When Nb2CoAl4 in Cm, no. 8 (opposite spins on successive (001) layers) is calculated with HSEsol, the calculated energy gap is 0.00 eV.

When AgZnGaSe3 in Cm, no. 8 ([010] axis strained uniaxially by +0.5%) is calculated with HSEsol, the calculated energy gap is 0.95 eV.

When tetragonal strontium disilicide is calculated with HSE, the calculated energy gap is 0.00 eV. In the lab, SrSi2 (SrSi2 type, P4332) shows a band gap of 0.04 eV (thermal gap from carrier density at 180-300 K, Hall carrier density).

When Cu5Fe in Cmmm, no. 65 is calculated with HSE, the calculated energy gap is 0.00 eV.

We ran GGA-PBEsol on ordered ZnSiP1.5Sb0.5 in C2, no. 5 and found that its calculated energy gap is 0.79 eV.

When Ag2CaSiS4 in Pmn21, no. 31 (+3% (001) biaxial strain) is calculated with B3LYP, the calculated energy gap is 3.21 eV.

When Cs2PtTe2 in Immm is calculated with HSE, the calculated energy gap is 1.75 eV.

When Pd8Si2Bi in C2/m, no. 12 is calculated with HSE, the calculated energy gap is 0.00 eV.

When Ba2MnGa2O6 in R-3m, no. 166 (under 5 GPa pressure) is calculated with SCAN, the calculated energy gap is 0.52 eV.

When ordered ZrSnS2.5Se1.5 in P3m1, no. 156 (under 4 GPa pressure) is calculated with rev-vdW-DF2, the calculated energy gap is 0.27 eV.

We ran EV93 on ordered In0.5Ga0.5P0.25Sb0.75 in P3m1, no. 156 (at the lattice parameters of In2Ga2AsSb3) and found that its calculated energy gap is 0.00 eV.

When SrPdTe in I41md, no. 109 is calculated with PBEsol0, the calculated energy gap is 1.17 eV.

When Dy3Li3Si2Ge in P-62m, no. 189 is calculated with HSE, the calculated energy gap is 0.00 eV.

When selenium in Cmcm, no. 63 is calculated with r2SCAN+rVV10, the calculated energy gap is 0.90 eV. When Se (grey (trigonal), P3121) is measured, the band gap is 1.8 eV.

We ran SCAN+rVV10 on SnTiSe4 in C2/m, no. 12 and found that its calculated energy gap is 0.00 eV.

We ran HSEsol on xenon in Im-3m, no. 229 and found that its calculated energy gap is 7.32 eV. Experimentally, Xe (Fm-3m) has an optical gap of 8.37 eV (n=1 exciton in vacuum-ultraviolet absorption).

When BaMnP in P4/nmm, no. 129 is calculated with LDA, the calculated energy gap is 0.00 eV.

When Pb3Cl4Br2 in P-3m1 is calculated with CAM-B3LYP, the calculated energy gap is 6.64 eV.

When ZrMo2O8 in P-3m1 (+2% uniaxial strain along [11-20]) is calculated with HSE (remark: doubtful: the cells may differ in a second way, such as a distortion that only some of them made, so their differences needn't come from the stated change), the calculated energy gap is 4.27 eV.

When strontium orthovanadate in C2, no. 5 is calculated with DD-r2SCANH, the calculated energy gap is 6.33 eV. Experimentally, Sr3V2O8 (rhombohedral, R-3m) has an optical gap of 3.85 eV (fundamental absorption boundary, optical absorption).

We ran HSE06+D3 on C5H4F2OS2 in C2/c (+0.5% biaxial strain in the (100) plane) and found that its calculated energy gap is 4.53 eV.

When Pd3Ga in P63/mmc, no. 194 is calculated with HSE, the calculated energy gap is 0.00 eV.

We ran HSE06@PBE on ordered K0.5Na0.5TaO3 in Amm2, no. 38 and found that its calculated energy gap is 3.98 eV.

We ran evGW0@r2SCAN on Ag4Ge2S4TeSe in Cm (-2% biaxial strain in the (001) plane) and found that its calculated energy gap is 1.38 eV.